When tetragonal Sc4Ru (I4/m) is calculated with PET-OMat-S (machine-learned potential), the atomic volume is 21.6 Å³/atom. We ran optPBE-vdW on C3S8 (P-1) (at 1.5 GPa) and found that its atomic volume is 19.7 Å³/atom. In experiments on C3S8 (P-1) at ambient pressure, the volume is 20.98 Å³/atom (diffraction). We ran r2SCAN+D3(BJ) on triclinic C2H8ClNOGe (P-1) and found that its atomic volume is 11.0 Å³/atom. When hexagonal vanadium monoselenide (P63/mmc) ((10-10)-plane biaxial strain: -1.2%) is calculated with DFT-PBEsol (remark: not the ground state), the atomic volume is 16.5 Å³/atom. Experiment gives unstrained VSe (P63/mmc) a volume of 16.59 Å³/atom (diffraction). We ran DFT (LDA) on trigonal Ca3SeTe2 (P-3m1) and found that its atomic volume is 28.3 Å³/atom. We ran OFR2 on fct iron platinum and found that its atomic volume is 13.5 Å³/atom. As measured, it has a volume of 13.80 Å³/atom (diffraction). When cubic Ti2Ir (Fd-3m) is calculated with DFT-PBEsol, the atomic volume is 16.0 Å³/atom. When CoPdAs (F-43m) is calculated with DFT (LDA), the atomic volume is 14.1 Å³/atom.